Computed values

RhCdZn (space group P4/mmm) by r2SCAN meta-GGA -> computed band gap 0.00 eV
ScRh(BO3)2 (space group R-3) by HSE06 hybrid DFT -> computed band gap 3.67 eV
cristobalite-like germanium diselenide (space group I-42d) by HSE06 hybrid DFT -> computed band gap 2.37 eV [experimental value: GeSe2 (amorphous): optical gap 2.2 eV (optical absorption)]
L12 FeNi3 by DFT (PBE) -> computed band gap 0.00 eV
ThZr(CN2)N2 (space group P4mm) by HSE06 hybrid DFT -> computed band gap 3.33 eV
Cs2MoO2F4 (space group Cm) by DD-r²SCANH with spin-orbit coupling -> computed band gap 7.60 eV
Li2CN2 (space group I4/mmm) by HSE06+D3 -> computed band gap 4.94 eV
Ca(SCN)2 (space group Pm) by HSE06 hybrid DFT -> computed band gap 4.22 eV
layered perovskite Ca3Ti2O7 by HSE06 hybrid DFT -> computed band gap 4.06 eV [experimental value: band gap 3.94 eV (single crystal, 300 K, optical absorption)]
HfMoSb4 (space group Cm) by r²SCAN+rVV10 -> computed band gap 0.00 eV
BaTeS2 (space group P-421m) by DD-RSH-CAM with spin-orbit coupling -> computed band gap 2.17 eV
Ac3Sn (space group Pm-3m) by r2SCAN meta-GGA -> computed band gap 0.00 eV
LiTlSe (space group Pnma) by HSE06+D3 -> computed band gap 1.47 eV
SrZnSn2O6 (space group C2/m) by HSE06 hybrid DFT -> computed band gap 4.17 eV
cadmium gallate spinel by evGW0 -> computed band gap 3.88 eV [experimental value: band gap 3.5 eV (powder, diffuse reflectance)]
RuPdAl2 (space group Fm-3m) by r2SCAN meta-GGA -> computed band gap 0.00 eV
NaSbP2S6 (space group P21) by r2SCAN meta-GGA -> computed band gap 2.47 eV
NaCu2VO4 (space group I-42m) by HSE06 hybrid DFT -> computed band gap 2.18 eV
SrAl7P (space group I4mm) by r2SCAN meta-GGA -> computed band gap 0.00 eV
Ca7Zn4Ga4 (space group Immm) by r²SCAN+rVV10 -> computed band gap 0.00 eV
cubic perovskite RbPbF3 (space group Pm-3m) by HSE06 hybrid DFT -> computed band gap 3.87 eV
La2ThO4F2 (space group P-3m1) by r2SCAN meta-GGA -> computed band gap 4.83 eV
Na2SnSb2 (space group I-42d) by r²SCAN+rVV10 -> computed band gap 1.00 eV
Pb2SI2 (space group R-3m) by r²SCAN+rVV10 -> computed band gap 1.68 eV
RbBaIrH6 (space group F-43m) by DD-r²SCANH with spin-orbit coupling -> computed band gap 5.24 eV
MnGeS2 (space group P4/mmm) by HSE06 hybrid DFT -> computed band gap 0.00 eV
NbO(PO4) (space group P4/n) by HSE06 hybrid DFT -> computed band gap 5.03 eV
Lu2BC2 (space group I4/mmm) by DFT (PBE) -> computed band gap 0.00 eV
K2Ra (space group P63/mmc) by r2SCAN meta-GGA -> computed band gap 0.00 eV
SrAg2O2 (space group I41/amd) by r2SCAN meta-GGA -> computed band gap 1.79 eV
NiSi5P4 (space group I-4) by r²SCAN+rVV10 -> computed band gap 0.31 eV
CsCl-type SmRh by r2SCAN meta-GGA (remark: 4f levels left out) -> computed band gap 0.00 eV